PBEsol gives La₂LuFeO₆ (lanthanum lutetium iron oxide) [P4/mmm] (pressure: 5 GPa) a V/N of 12.6 Å³ per atom.
CHGNet 0.3.0+D3(BJ) (machine-learned potential) predicts that matlockite-type SrFBr (under uniaxial strain of -2% in the [110] direction) has a V/N of 21.9 Å³ per atom.
PET-OMat-S (machine-learned potential) gives HfMoSe₅ (hafnium molybdenum selenide) [I4mm] (pressure: 3 GPa) a V/N of 37.0 Å³ per atom.
BLYP gives L12 Cu₃Au [Pm3̄m] (+1.6% biaxial strain parallel to (001)) a V/N of 14.4 Å³ per atom. In the lab, unstrained Cu3Au (Pm-3m) shows a volume of 13.08 Å³/atom (diffraction).
PBE gives SrZnSn₂O₆ (strontium zinc tin oxide) [P4/mmm] a V/N of 13.4 Å³ per atom.
PET-OMat-S (machine-learned potential) predicts that the Al-In compound AlIn [P4/mmm] (under uniaxial strain of +1.5% in the [001] direction) (remark: doubtful: it relaxed to a cell whose proportions differ from the given one's by over 8%) has a V/N of 22.2 Å³ per atom.
SevenNet-0 (machine-learned potential) predicts that NbWO₅ (niobium tungsten oxide) [Amm2] (+1.2% biaxial strain parallel to (001)) has a V/N of 14.5 Å³ per atom.
PBEsol gives Ag₁₂Sn₃Sb (silver tin antimonide) [Pmm2] a V/N of 18.3 Å³ per atom.
revPBE gives GeSb2Se4 [I-4m2] (at 2 GPa) a V/N of 27.0 Å³ per atom.
SevenNet-0 (machine-learned potential) predicts that the Ag-In-Sn compound Ag₂InSn [P3m1] (-2% biaxial strain parallel to (0001)) has a V/N of 22.4 Å³ per atom.
PET-OMAD-S (machine-learned potential) predicts that FeB-type NiY has a V/N of 19.4 Å³ per atom. In experiments on it, the volume is 20.34 Å³/atom (diffraction).
LDA predicts that NbP (niobium phosphide) [I4₁md] has a V/N of 15.3 Å³ per atom.
PBEsol gives CdInGaSe₄ (cadmium indium gallium selenide) [I4̄] (-3% biaxial strain parallel to (110)) a V/N of 25.9 Å³ per atom.
PBEsol gives Pd (pressure: 5 GPa) a V/N of 14.2 Å³ per atom. As measured, Pd (Fm-3m) at ambient pressure has a volume of 14.75 Å³/atom (diffraction).
PET-OMAD-S (machine-learned potential) gives Sc3AlO6 [Cm] a V/N of 11.1 Å³ per atom.
PET-OMAD-S (machine-learned potential) gives SnSiO₄ [P3̄m1] a V/N of 21.9 Å³ per atom.
PBEsol predicts that Ag2TaNbO6 [R3] has a V/N of 12.0 Å³ per atom.
r2SCAN gives HfTi₇Si₈ (hafnium titanium silicide) [Pm] (under uniaxial strain of -0.5% in the [010] direction) a V/N of 15.0 Å³ per atom.
CHGNet 0.3.0 (machine-learned potential) predicts that MgCd3Zn4O8 [P3m1] (+1.5% biaxial strain in the (0001) plane) has a V/N of 14.3 Å³ per atom.
PBEsol gives the Pt-In-Ga compound Pt₂In₃Ga [P4̄m2] (pressure: 4.5 GPa) a V/N of 19.8 Å³ per atom.
PBEsol predicts that Zr₂Ti₂CrN₅ (zirconium titanium chromium nitride) [Immm] (under uniaxial strain of +1.5% in the [100] direction) has a V/N of 10.4 Å³ per atom.
PBEsol predicts that YVAs₂ (yttrium vanadium arsenide) [P4/mmm] (-3% biaxial strain parallel to (001)) has a V/N of 19.2 Å³ per atom.
r2SCAN gives Al3As2PO12 [C2] a V/N of 13.4 Å³ per atom.
PET-OMat-S (machine-learned potential) predicts that MgZn3S4 [Pm] (+1.2% uniaxial strain along [010]) has a V/N of 21.0 Å³ per atom.
PBE gives the Mo-Ru compound MoRu [P6̄m2] a V/N of 14.9 Å³ per atom.
PBEsol gives Ca₂PH [P6̄m2] (pressure: 6 GPa) a V/N of 23.1 Å³ per atom.
PBEsol gives BaSrTi2O6 [Cm] (-0.8% biaxial strain in the (010) plane) a V/N of 12.2 Å³ per atom.
PET-OMat-S (machine-learned potential) gives Zr2W2C3 [R3m] (+0.5% biaxial strain in the (0001) plane) a V/N of 12.9 Å³ per atom.
LDA predicts that SiO2 [P6422] has a V/N of 13.6 Å³ per atom. Experiment gives SiO2 (P6422) a volume of 13.23 Å³/atom (diffraction).
PBEsol predicts that MgCuO₂ (magnesium copper oxide) [P6̄m2] (+1% biaxial strain parallel to (0001)) has a V/N of 10.9 Å³ per atom.
AM05 gives RuRh [C2] (at 16 GPa) a V/N of 12.7 Å³ per atom.
PBEsol predicts that InGaSe2 [I222] has a V/N of 24.4 Å³ per atom.